DFT results

With GLLB-SC, we obtain for NaInTe<sub>2</sub> (I4/mcm) (at p = 0.5 GPa) a calculated energy gap of 1.5 eV.
Calculations on RuCuAl4 (I422) with optB88-vdW yield a DOS within ~0.2 eV of E<sub>F</sub> of 0.517 states/eV per atom.
With PBEsol, we obtain for HfSi6C7 (R3m) a CBM effective mass of 1.02 m₀.
With HSE06@PBE, we obtain for HfSnO4 (I41/a) a calculated minimum direct band gap of 4.839 eV.
Calculations on SiGe (P6<sub>3</sub>/mmc) with PBE yield an atomic volume of 18 A^3/atom.
Calculations on Sn<sub>3</sub>Ge<sub>3</sub>Si<sub>4</sub> (Imm2) (uniaxial [010] strain of +1.5%) with SevenNet-0 (machine-learned potential) yield a strain energy of 0.929 meV per atom and a uniaxial stress σ (positive in tension) of 0.776 GPa.
With PBE+D3, we obtain for chlorargyrite (AgCl) (remark: doubtful) an atomic volume of 21 A^3/atom. Experiment gives it a volume of 21.33 Å³/atom (diffraction).
Calculations on Mn<sub>2</sub>CoNi<sub>5</sub> (Pmmm) with revPBE yield a net spin moment of 1.2 Bohr magnetons per atom.
With PBE+D3(BJ), we obtain for Al<sub>2</sub>PSb (R3m) a directional harmonic mean hole mass ⟨1/m<sub>h</sub>*⟩⁻¹ of 0.231 m₀.
Calculations on SnSi<sub>7</sub> (Pm) (ε<sub>biax</sub> = -1.5% in the (001) plane) with PET-MAD-S 1.6 (machine-learned potential) yield an atomic volume of 21 A^3/atom.
With PBE, we obtain for PtAg<sub>3</sub> (Pm-3m) an atomic volume of 17 A^3/atom.
With LDA, we obtain for GeSi<sub>7</sub> (Amm2) an E<sub>form</sub> of 0.0 eV atom⁻¹.
Calculations on TeSe (F-43m) with PBEsol yield a DOS within ~0.2 eV of E<sub>F</sub> of 0.956 states/eV per atom, a Fermi-surface average of v<sub>F</sub> of 4.735 10⁵ m/s and a structural energy difference relative to the C2 form of 509.5 meV per atom.
With r2SCAN, we obtain for CoAg<sub>2</sub>Cu (P-6m2) (ε<sub>biax</sub> = +1% in the (0001) plane) a calculated energy gap of 0.0 eV.
With LDA, we obtain for Ba3SrTa2O9 (P-3m1) (-4.5% biaxial strain in the (0001) plane) (remark: doubtful) a directional harmonic mean hole mass ⟨1/m<sub>h</sub>*⟩⁻¹ of 1.211 m₀.
With PBE, we obtain for a free-standing 2D crystal of SbGaSe<sub>2</sub>Te an E<sub>form</sub> of -0.2 eV atom⁻¹.
With PBE, we obtain for Sr2OI2 (Ibam) (+0.5% biaxial strain in the (100) plane) a strain energy of 0.185 meV per atom and an avg. in-plane stress (+ = tension) of 0.169 GPa.
With PBEsol, we obtain for pyrochlore La<sub>2</sub>Ti<sub>2</sub>O<sub>7</sub> (ε<sub>biax</sub> = +2% in the (001) plane) an atomic volume of 13 A^3/atom. In the lab, unstrained La2Ti2O7 (P21) shows a volume of 12.65 Å³/atom (diffraction).
Calculations on Hf<sub>2</sub>WSiO<sub>8</sub> (I-4m2) with PET-OMat-S (machine-learned potential) (remark: without LO-TO splitting) yield a maximum zone-center phonon frequency (no LO-TO splitting) of 916 cm^-1.
With PET-OMAD-S+D3(BJ) (machine-learned potential), we obtain for InP<sub>3</sub>O<sub>9</sub> (Cc) (ε<sub>biax</sub> = -1.5% in the (001) plane) an atomic volume of 13 A^3/atom. In experiments on unstrained InP3O9 (Cc), the volume is 13.12 Å³/atom (diffraction).
Calculations on KNbO3 (P4mm) (-1.6% biaxial strain in the (001) plane) with PBE (remark: doubtful; without LO-TO splitting) yield a maximum zone-center phonon frequency (no LO-TO splitting) of 733 cm^-1. As measured, unstrained KNbO3 (orthorhombic perovskite, Amm2) has a highest zone-centre phonon of 600 cm⁻¹ (ceramic, 300 K, Raman).
With LDA, we obtain for TaN (P6<sub>3</sub>mc) an atomic volume of 12 A^3/atom. Experimentally, TaN (P6/mmm) has a volume of 11.28 Å³/atom (diffraction).
With r²SCAN+rVV10, we obtain for molybdite (MoO<sub>3</sub>) (remark: doubtful: it includes the strain energy of another functional's geometry) an E<sub>form</sub> of -2.1 eV atom⁻¹. In experiments on it, the formation enthalpy is -753.6 kJ/mol.
Calculations on RuNiSi<sub>2</sub> (P2<sub>1</sub>) (ε<sub>biax</sub> = -2.4% in the (001) plane) with PBEsol yield an avg. in-plane stress (+ = tension) of -10.02 GPa.
With PBEsol, we obtain for Li<sub>6</sub>Cl<sub>5</sub>I (Cmmm) an E<sub>form</sub> of -1.8 eV atom⁻¹.
Calculations on TiTa<sub>4</sub>NbC<sub>6</sub> (P3m1) with PBEsol yield an a-axis lattice constant of 3.129 Å, a length of lattice vector c of 15.30 Å, a ρ<sub>calc</sub> of 11.99 g/cm3, a mean NN distance of 2.206 Å, a shortest center-to-vertex distance in the Ta coordination polyhedron of 2.204 Å and a distance from tantalum to the furthest atom in its first coordination sphere of 2.222 Å.
With PBEsol, we obtain for Nb (Im-3m) an a-axis lattice constant of 3.266 Å, a ρ<sub>calc</sub> of 8.854 g/cm3, a mean NN distance of 2.829 Å, a shortest center-to-vertex distance in the Nb coordination polyhedron of 2.829 Å and a distance from niobium to the furthest atom in its first coordination sphere of 2.829 Å. When Nb (Im-3m) is measured, a = 3.3 Å (body-centred cubic, 300 K, X-ray diffraction) and the density is 8.57 g/cm³ (bc cubic, 293 K).
With PBEsol, we obtain for TiZrO4 (R-3m) a directional harmonic mean hole mass ⟨1/m<sub>h</sub>*⟩⁻¹ of 0.635 m₀.
With LDA, we obtain for 3R-WSe<sub>2</sub> (at p = 3 GPa) a calculated energy gap of 0.7 eV. As measured, WSe2 (phase not stated) has a band gap of 1.2 eV (indirect, bulk, p-type).
With PET-MAD-S 1.6+D3(BJ) (machine-learned potential), we obtain for AlBNSb (P-6m2) an E<sub>form</sub> of 0.3 eV atom⁻¹.
Calculations on a free-standing 2D crystal of TiZrPTe<sub>2</sub> (uniaxially strained in-plane by +4.8%, normal to a shortest lattice vector) with PBEsol yield an electron work function of 5.1 eV.
Calculations on Nb<sub>2</sub>SiN (P4/mmm) with r2SCAN yield an atomic volume of 14 A^3/atom.